Computed values

| Compound | Symmetry | System | Theory | Result | measured |
|---|---|---|---|---|---|
| wolframite-type MgMoO4 | P2/c | - | GW (G0W0@r2SCAN) | computed maximum bandgap in the neighbourhood of the Fermi energy 4.450 eV; computed energy gap between occupied and unoccupied states 4.450 eV | MgMoO4 (C2/m): optical gap 4.97 eV (the energy at which the edge's Urbach tails converge, from 100 to 500 K, by optical absorption, on a single crystal) |
| RbSbTe2 | R3m | (11-20) surface, 8.9 Å film | HSE | E<sub>vac</sub> − E<sub>CBM</sub> 2.64 eV | - |
| ScV<sub>2</sub>Ga<sub>4</sub> intermetallic | I4/mmm | (101) surface plane, 16.0 Å film | GGA-PBEsol | near-Fermi-level density of states (DOS, window half-width ≈ 0.2 eV) 0.751 states/eV per atom | - |
| lithium mercury gallium telluride LiHg<sub>2</sub>GaTe<sub>4</sub> | I-42m | - | WC | computed VBM–CBM gap 0.47 eV | - |